Simulation summary

## Pt2GeSi, (001) film, about 7 Å thick (on the ordered crystal's own axes), with Pb for the outermost Ge
AM05 results
D(E) averaged from about 0.2 eV below to about 0.2 eV above E$_{F}$: 0.382 states/eV per atom

## alpha-plumbous oxide
rev-vdW-DF2 results
average volume per atom: 20.5 Å³ per atom
observed: volume 19.67 Å³/atom (182 K, diffraction)

## tetradymite-type Sb$_{2}$SeTe$_{2}$, free-standing 2D crystal, 2 layers
DFT (LDA) results
cleavage energy: 0.31 J m-2

## NbScSi$_{2}$ (Pmn2$_{1}$, No. 31)
DFT-PBE results
ΔE$_{f}$: -0.74 eV per atom

## Ti2AlN3 (P-1), neutral N vacancy (site 3 of 4), 36-atom cell, from the pure elements
DFT-PBE results
E$_{f}$: 2.71 eV

## Ti$_{5}$SiN$_{8}$ (I-4, No. 82), neutral H in an interstitial position (H$_{i}$), 28-atom cell, from the pure elements
LAK results
remark: doubtful: it includes the strain energy of another functional's geometry
E$_{f}$: 0.48 eV

## scheelite-type barium tungsten oxide (I4$_{1}$/a, No. 88)
DFT-PBE results
unit cell dimension a: 5.714 angstrom
c lattice constant: 12.93 angstrom
mass density: 6.058 g/cm3
average nearest-neighbour interatomic distance: 1.969 angstrom
avg. distance from W to its 4 NNs: 1.805 angstrom
observed: a = 5.614, c = 12.715 Å (tetragonal), density 6.35 g/cm³ (tetragonal)

## CrCl3, sheet
revPBE results
calculated E$_{gap}$: 1.94 eV

## Al$_{4}$As$_{3}$P (P-43m, No. 215)
DFT-PBEsol results
average electron effective mass: 0.30 m_e

## tetragonal SrTiO3 (I4/mcm), (100) surface, 5.6 Å film
DFT-PBE results
E$_{vac}$ − E$_{CBM}$: 2.35 eV
observed: SrTiO3 (Pm-3m): electron affinity 3.9 eV

## MoTiS$_{4}$ (P-6m2, No. 187)
PBE+D2 results
remark: doubtful
D(E) averaged from about 0.4 eV below to about 0.4 eV above E$_{F}$: 0.212 states/eV per atom

## NbTi$_{2}$N$_{3}$ (10-10) (P-3m1, No. 164), 10.4 Å film
DFT-PBEsol results
D(E) averaged from about 0.2 eV below to about 0.2 eV above E$_{F}$: 0.444 states/eV per atom

## ZrHfSe$_{3}$Te (P3m1, No. 156), neutral antisite Hf on the Zr sublattice (HfZr), 24-atom cell
revTPSS results
D(E) averaged from about 0.4 eV below to about 0.4 eV above E$_{F}$: 0.185 states/eV per atom

## HfZrS4 (C2/m), sheet, 2 layers
DFT (LDA) results
ionisation energy: 6.29 eV

## Al$_{2}$Ga$_{2}$InAs$_{5}$ (11-20) (R3m, No. 160), 6.2 Å film
DFT-PBE results
calculated minimum direct band gap: 0.561 eV

## GaIn$_{2}$As$_{3}$ (I-4m2, No. 119), neutral Ga monovacancy (VGa), 30-atom cell
DFT (LDA) results
average nearest-neighbor outward relaxation at the defect site: -0.284 angstrom
largest displacement of a host atom: 0.295 angstrom